First-principles data

## orthorhombic PbInI3 (space group Cmcm)
BEEF-vdW results
V/N: 45 A^3/atom

## InBr3 (space group C2/m)
r²SCAN+rVV10 results
V/N: 31 A^3/atom
observed: volume = 30.33 Å³/atom (diffraction)

## orthorhombic RbAgCrO4 (space group Cmcm)
r²SCAN+rVV10 results
V/N: 16 A^3/atom

## orthorhombic RbNaTa2O6 (space group Amm2), spin-unpolarized
r²SCAN results
V/N: 13 A^3/atom

## monoclinic PdV2S6 (space group C2/m)
r²SCAN+rVV10 results
V/N: 18 A^3/atom

## orthorhombic NaCuS (space group Pnma)
r²SCAN+rVV10 results
V/N: 16 A^3/atom

## tetragonal NaLiF2 (space group P-4m2)
r²SCAN+rVV10 results
V/N: 13 A^3/atom

## trigonal CaAlTeBr3 (space group P3m1)
r²SCAN+D3 results
V/N: 33 A^3/atom

## tetragonal BaZnSbP (space group P4/nmm)
r²SCAN+rVV10 results
V/N: 26 A^3/atom

## hexagonal LaCuSi (space group P-6m2)
r²SCAN+rVV10 results
V/N: 21 A^3/atom
observed: LaCuSi (P63/mmc): volume = 21.41 Å³/atom (diffraction)

## rhombohedral NaSbF6 (space group R-3)
r²SCAN results
V/N: 15 A^3/atom
observed: NaSbF6 (Fm-3m): volume = 17.13 Å³/atom (diffraction)

## orthorhombic Cu2BeF6 (space group Pnma)
GGA-PBEsol results
V/N: 12 A^3/atom

## tetragonal PtTl2 (space group I4/mcm)
GGA-PBEsol results
V/N: 22 A^3/atom
observed: volume = 21.58 Å³/atom (diffraction)

## orthorhombic Tl2GeI4 (space group P2_12_12)
r²SCAN+rVV10 results
V/N: 39 A^3/atom

## cubic Rb2ZnF6 (space group Fm-3m)
r²SCAN results
V/N: 17 A^3/atom

## cubic Cu3In (space group Fm-3m)
r²SCAN results
V/N: 14 A^3/atom

## monoclinic AcGaO3 (space group Cm)
GGA-PBEsol results
V/N: 15 A^3/atom

## orthorhombic Cd2BeO3 (space group Cmc2_1)
HSE results
V/N: 12 A^3/atom

## tetragonal ZrZnAl2 (space group P4/mmm)
r²SCAN results
V/N: 17 A^3/atom

## ZrNiSiH (space group P-6m2)
GGA-PBEsol results
V/N: 12 A^3/atom

## rhombohedral KAgBr2 (space group R-3m)
optB86b-vdW results
V/N: 29 A^3/atom

## Ag2MoO3(TeO3) (space group R3)
r²SCAN results
V/N: 14 A^3/atom

## orthorhombic KTiO2F (space group Cmcm)
r²SCAN+rVV10 results
V/N: 13 A^3/atom

## orthorhombic MoRuGa6 (space group Cmmm)
r²SCAN results
V/N: 19 A^3/atom

## cubic LiAuBi (space group F-43m)
r²SCAN results
V/N: 23 A^3/atom

## tetragonal RaThO3 (space group P4/mbm)
r²SCAN results
V/N: 19 A^3/atom

## cubic LiMg2Ge (space group Fm-3m)
r²SCAN results
V/N: 19 A^3/atom

## K4TiOS3 (space group R3m)
HSE results
V/N: 31 A^3/atom

## B2 LaAg
r²SCAN results
V/N: 28 A^3/atom
observed: volume = 26.58 Å³/atom (diffraction)

## monoclinic Ga2O3 (space group Cc)
GGA-PBEsol results
V/N: 10 A^3/atom
observed: Ga2O3 (C2/m): volume = 10.44 Å³/atom (273 K, diffraction)

## PdBr2 (space group C2/c)
r²SCAN+rVV10 results
V/N: 27 A^3/atom
observed: volume = 27.39 Å³/atom (diffraction)

## tetragonal CsAg2PS4 (space group I-42m)
r²SCAN+rVV10 results
V/N: 24 A^3/atom